When Cu$_2$Ge (Fm$\bar{3}$m) is calculated with DFT (LDA) (remark: without LO-TO splitting), the top optical phonon is 236 cm⁻¹.
We ran DFT-HSE06 on Na$_2$PtSe$_2$ (Cmc2$_1$) (+2.4% uniaxial strain along [010]) and found that its lattice constant a is 3.695 Å, its lattice constant b is 11.07 Å, its lattice constant c is 11.24 Å, its density is 5.763 g/cm³, its mean distance to the nearest neighbour is 2.680 Å and its shortest distance from Pt to its first shell of neighbours is 2.470 Å.
When Ni$_2$Co$_3$Pd (P$\bar{6}$m2) (-0.5% biaxial strain in the (11-20) plane) is calculated with DFT-r2SCAN, the volume is 11.4 Å³ per atom.
When LaFe$_2$C$_2$ (I4/mmm) (+4.5% biaxial strain in the (001) plane, other dimensions held) is calculated with MS1, the density of states within about 0.2 eV of the Fermi level is 0.518 states/eV per atom, the energy relative to the unstrained cell is 51.65 meV/atom and the mean in-plane stress, positive in tension is 14.77 GPa.
We ran DFT-HSE06 on Ti$_5$Cr (P$\bar{1}$) and found that its lowest optical phonon at the zone centre (negative if imaginary) is 114.3 cm⁻¹.
We ran DFT-PBEsol on CsRbPb2STe2 (Cm) and found that its mean electron mass is 0.60 electron masses.
We ran DFT-PBEsol on TiTaNb$_2$N$_4$ (P4mm) and found that its volume is 10.2 Å³ per atom.
When B$_4$AlSb$_3$As$_2$ (Imm2) (+1.5% uniaxial strain along [001]) is calculated with DFT-PBEsol, the computed band gap is 0.00 eV.
We ran DFT-HSE06 on beta-strontium carbodiimide (R$\bar{3}$m) and found that its computed smallest direct gap is 5.398 eV.
When Ti6Al2C (P-62m) is calculated with DFT-r2SCAN, the resistivity at 300 K is 45.8 μΩ cm.
We ran DFT-r2SCAN on BaPtSn$_2$Si (I4mm) and found that its volume is 24.4 Å³ per atom.
We ran DFT-PBEsol on Ag$_2$NaInI$_4$ (P2/m) and found that its volume is 31.2 Å³ per atom.
When Rb₂TlCO₃F (P2₁/m, #11) is calculated with SG4 (remark: doubtful), the hole mass (harmonic mean over directions) is 5.064 m_e.
We ran DFT-r2SCAN on MnAu$_2$ (I4/mmm) and found that its lowest optical phonon at the zone centre (negative if imaginary) is 100.8 cm⁻¹.
When Ga$_2$TeS (P$\bar{3}$m1) is calculated with HSEsol, the computed smallest direct gap is 1.452 eV.
We ran DFT-PBEsol on Ta$_2$Zr (C2/m) and found that its lattice constant a is 4.723 Å, its lattice constant b is 4.723 Å, its lattice constant c is 5.667 Å, its density is 13.10 g/cm³, its mean distance to the nearest neighbour is 2.843 Å and its mean distance from Zr to its 8 nearest neighbours is 3.004 Å.
We ran DFT-r2SCAN on dimanganese boride (Mn$_2$B) (I4/mcm) (+2% biaxial strain in the (100) plane, other dimensions held) and found that its density of states within about 0.2 eV of the Fermi level is 0.855 states/eV per atom, its energy relative to the unstrained cell is 16.34 meV/atom and its mean in-plane stress, positive in tension is 14.48 GPa.
When Ga$_4$Al$_2$N$_4$SbP (Cm) is calculated with DFT-HSE06, the energy of formation is -0.34 eV per atom.
We ran DFT-PBEsol on V$_2$Fe (P$\bar{3}$m1) (at 7.5 GPa) and found that its density of states within about 0.2 eV of the Fermi level is 0.566 states/eV per atom.
When Ti$_2$AlSi (P4/mmm) is calculated with N12 (remark: without LO-TO splitting), the top optical phonon is 389 cm⁻¹.
When SnPb$_3$Se$_2$Te$_2$ (R3m) is calculated with DFT-HSE06, the computed band gap is 0.68 eV.
We ran DFT-r2SCAN on Zr$_2$CoNi (P2$_1$/m) (+1% biaxial strain in the (001) plane, other dimensions held) and found that its lowest optical phonon at the zone centre (negative if imaginary) is 89.44 cm⁻¹.
We ran PET-MAD-S 1.6 (machine-learned potential) on MoPd$_2$ (Immm) and found that its lowest optical phonon at the zone centre (negative if imaginary) is 134.3 cm⁻¹.
When chalcopyrite ZnGeAs2 (I-42d) is calculated with WC, the volume is 23.1 Å³ per atom. In experiments on it, the volume is 22.40 Å³/atom (diffraction).
We ran DD-RSH-CAM on In$_2$Al$_2$S$_2$TeSe (Pm) and found that its computed band gap is 1.77 eV.
When B1 indium monoarsenide (-1% biaxial strain in the (001) plane) is calculated with GFN1-xTB (tight binding), the lowest optical phonon at the zone centre (negative if imaginary) is 204.6 cm⁻¹.
When SrCaS$_2$ (R$\bar{3}$m) is calculated with PET-MAD-S 1.6 (machine-learned potential), the bulk modulus is 56 GPa.
We ran r²SCAN+rVV10 on TiSnPtSe$_6$ (P312) (at 6 GPa) (remark: without LO-TO splitting) and found that its top optical phonon is 254 cm⁻¹.
When CsNaTa2O6 (Fm-3m) is calculated with DFT-HSE06, the density is 7.810 g/cm³, the mean distance to the nearest neighbour is 2.180 Å, the lattice constant a is 8.052 Å and the mean distance from the Cs site to its 12 nearest neighbours is 2.847 Å.
We ran OFR2 on A15 Ti$_3$Pd (remark: doubtful: it includes the strain energy of another functional's geometry) and found that its energy of formation is -0.34 eV per atom.
When Zn2STe (R3m) is calculated with DFT-PBEsol (remark: without LO-TO splitting), the top optical phonon is 323 cm⁻¹.
When MgCuAl (Imma) is calculated with HISS, the computed band gap is 0.00 eV.